First-principles data

Ge₃Sn₃N₈ (space group Pm) was studied in PET-MAD-S 1.6 (machine-learned potential), where its average volume per atom equals 14.4 Å³/atom. Within DFT (PBEsol), tetragonal PbTiO₃ (+1% (001) biaxial strain) is found to have an average volume per atom of 12.5 Å³/atom. In experiments on unstrained PbTiO3 (P4mm), the volume is 12.66 Å³/atom (90 K, diffraction). Au₄PbSnP₄ (space group Amm2) (-1.5% (001) biaxial strain) was studied in MACE-MPA-0 (machine-learned potential), where its average volume per atom equals 21.0 Å³/atom. Within PET-OMAD-S+D3(BJ) (machine-learned potential), GaB₅N₆ (space group P6̄2m) is found to have an average volume per atom of 9.4 Å³/atom. FeTaS₄ (space group Cmmm) was studied in MACE-MPA-0 (machine-learned potential), where its average volume per atom equals 17.8 Å³/atom. Within r²SCAN+D3(BJ)-ATM, HfSnO₄ (space group Pmma) (-4.5% (100) biaxial strain) is found to have an average volume per atom of 19.1 Å³/atom. Within DFT (PBE), SrRuO₂S (space group P4/mmm) is found to have an average volume per atom of 15.6 Å³/atom. WMoO₆ (space group P2₁/m) was studied in rev-vdW-DF2, where its average volume per atom equals 12.7 Å³/atom. Within DFT (PBEsol), ScGaP₂O₈ (space group P4̄) (+2% (001) biaxial strain) is found to have an average volume per atom of 17.7 Å³/atom. SrRu₂PbO₆ (space group P4/mmm) (2 GPa) was studied in PET-MAD-S 1.6 (machine-learned potential), where its average volume per atom equals 12.0 Å³/atom. Within rev-vdW-DF2, Sn₂SbTaO₆ (space group Amm2) is found to have an average volume per atom of 16.5 Å³/atom. Within rVV10, WMoSe2Te2 (space group P-6m2) (+2.25% uniaxial strain along [1-100]) is found to have an average volume per atom of 24.2 Å³/atom. GeSi2C2 (space group R3m) was studied in rev-vdW-DF2, where its average volume per atom equals 13.0 Å³/atom. YSc₂N₃ (space group I4/mmm) (+0.8% (001) biaxial strain) was studied in BLYP, where its average volume per atom equals 13.2 Å³/atom. Within DFT (PBEsol), Cs2S (space group P63/mmc) is found to have an average volume per atom of 36.4 Å³/atom. As measured, Cs2S (Pnma) has a volume of 39.93 Å³/atom (diffraction). KTiPBr (space group R3m) was studied in DFT-LDA, where its average volume per atom equals 22.5 Å³/atom. Within PET-OMAD-S (machine-learned potential), Ga₂AlP₃ (space group P3m1) (-2% [0001] uniaxial strain) is found to have an average volume per atom of 20.0 Å³/atom. CsCu2Br3 (space group Cmcm) (-3.6% biaxial strain in the (001) plane) was studied in revPBE, where its average volume per atom equals 34.4 Å³/atom. Experimentally, unstrained CsCu2Br3 (Cmcm) has a volume of 29.52 Å³/atom (diffraction). CoB (space group Cmcm) was studied in DFT (PBE), where its average volume per atom equals 7.8 Å³/atom. As measured, CoB (Pnma) has a volume of 7.86 Å³/atom (diffraction). Within PET-OMat-S (machine-learned potential), SnSi₂C₃ (space group I4̄m2) is found to have an average volume per atom of 12.2 Å³/atom. Within DFT (PBEsol), CuO (space group P4₂/mmc) is found to have an average volume per atom of 10.7 Å³/atom. When CuO (C2/c) is measured, the volume is 10.13 Å³/atom (diffraction). Within DFT (PBEsol), Al3GaP4 (space group I422) (at 3 GPa) is found to have an average volume per atom of 15.2 Å³/atom. Within PET-OMAD-S (machine-learned potential), Nb2O5 (space group Pbam) is found to have an average volume per atom of 17.5 Å³/atom. Measurements on Nb2O5 (C2/c) find a volume of 11.91 Å³/atom (diffraction). BaSrTi₂O₆ (space group I4mm) was studied in r2SCAN meta-GGA, where its average volume per atom equals 12.5 Å³/atom.